{"formula": "ZnSiO3", "sg": "C2/m", "case": "(100) surface, 11.8 Å film", "xc": "PBEsol+D3(BJ)", "ionization potential [eV]": 6.4}
{"formula": "Pb2SSe", "sg": "P4mm", "case": "(110) surface plane, 18.4 Å thick", "xc": "LAK", "ionization potential [eV]": 4.5}
{"formula": "ZnO", "case": "(10-10) surface plane, 5.6 Å thick", "xc": "HSE06@PBE", "ionization potential [eV]": 7.4, "measured": "ionisation energy = 7.82 eV ((10-10) face)"}
{"formula": "ScAlN2", "sg": "P3m1", "case": "(11-20) surface, 8.3 Å film", "xc": "GGA-PBEsol", "ionization potential [eV]": 4.3}
{"formula": "BiSbS3", "case": "2D sheet", "xc": "LAK", "ionization potential [eV]": 6.2}
{"formula": "ScCu3In2O6", "sg": "C2/m", "case": "(010) surface plane, 14.8 Å thick", "xc": "GGA-PBEsol", "ionization potential [eV]": 4.4}
{"formula": "In3AlGa2N6", "sg": "P31m", "case": "(10-10) surface, 15.2 Å film", "xc": "r²SCAN", "ionization potential [eV]": 5.4}
{"formula": "CdCl2-type CoCl2", "case": "2D sheet, N = 2 layers", "xc": "rVV10", "ionization potential [eV]": 6.6}
{"formula": "MgO", "case": "(001) surface plane, 4.2 Å thick", "xc": "WC", "ionization potential [eV]": 5.3, "measured": "MgO (Fm-3m): ionisation energy = 9.1 eV (UPS)"}
{"formula": "Ag5Cl3Br2", "sg": "Immm", "case": "(100) surface, 7.8 Å film", "xc": "GGA-PBEsol", "ionization potential [eV]": 5.6}
{"formula": "CdSnSb2", "sg": "R3m", "case": "(11-20) surface plane, 4.7 Å thick", "xc": "GGA-PBEsol", "ionization potential [eV]": 4.9}
{"formula": "WMoS2Te2", "sg": "Cm", "case": "2D sheet, number of layers: 1", "xc": "r²SCAN+rVV10", "ionization potential [eV]": 5.3}